Benchmark for 24R-SiC (R3m)

Band gap
- calculated, r2SCAN meta-GGA: 2.10 eV
- calculated, HSE06 hybrid DFT: 2.61 eV
- calculated, mBJ: 2.68 eV
- calculated, DFT (PBEsol): 1.60 eV
- calculated, DD-RSH-CAM: 2.83 eV
- calculated, RPBE: 1.74 eV
- calculated, vdW-DF: 2.02 eV
- calculated, DFT (PBE): 1.73 eV
- calculated, LAK: 2.54 eV
- calculated, GFN1-xTB (tight binding): 2.11 eV
- calculated, TASK: 2.38 eV
- calculated, SCAN: 2.08 eV
- calculated, r2SCANh: 2.70 eV
- calculated, DFT-LDA: 1.67 eV
- expt.: 2.73 eV (24R, indirect, exciton energy gap (exciton binding energy not added), low temperature, optical absorption and luminescence)
- expt.: 2.73 eV (24R)

Lattice constant a
- calculated, r2SCAN meta-GGA: 3.078 Å
- calculated, DFT (PBE): 3.095 Å
- calculated, DFT-LDA: 3.067 Å
- calculated, DFT (PBEsol): 3.081 Å
- expt.: 3.073 Å (21R, 300 K)
- expt.: 3.08 Å (21R)
- expt.: 3.079 Å (27R, hexagonal axes)
- expt.: 3.082 Å (24-layer polytype, diffraction)

Volume
- calculated, non-SCC DFTB (tight binding): 10.54 Å³/atom
- calculated, DFT (PBEsol): 10.35 Å³/atom
- calculated, r2SCAN meta-GGA: 10.32 Å³/atom
- calculated, PET-MAD-S 1.6+D3(BJ) (machine-learned potential): 10.24 Å³/atom
- calculated, GFN1-xTB (tight binding): 11.28 Å³/atom
- calculated, vdW-DF-C09: 10.58 Å³/atom
- calculated, MACE-MPA-0+D3(BJ) (machine-learned potential): 10.34 Å³/atom
- calculated, SevenNet-0+D3(BJ) (machine-learned potential): 10.27 Å³/atom
- calculated, DFT-LDA: 10.22 Å³/atom
- calculated, DFT (PBE): 10.49 Å³/atom
- calculated, MEAM (force field): 10.35 Å³/atom
- calculated, PET-OMAD-S+D3(BJ) (machine-learned potential): 10.17 Å³/atom
- calculated, HSE06 hybrid DFT: 10.28 Å³/atom
- calculated, PET-MAD-S 1.6 (machine-learned potential): 10.35 Å³/atom
- expt.: 10.37 Å³/atom (24-layer polytype, diffraction)

Lattice constant c
- calculated, r2SCAN meta-GGA: 60.4 Å
- calculated, DFT-LDA: 60.18 Å
- calculated, DFT (PBEsol): 60.44 Å
- calculated, DFT (PBE): 60.73 Å
- expt.: 67.86 Å (27R)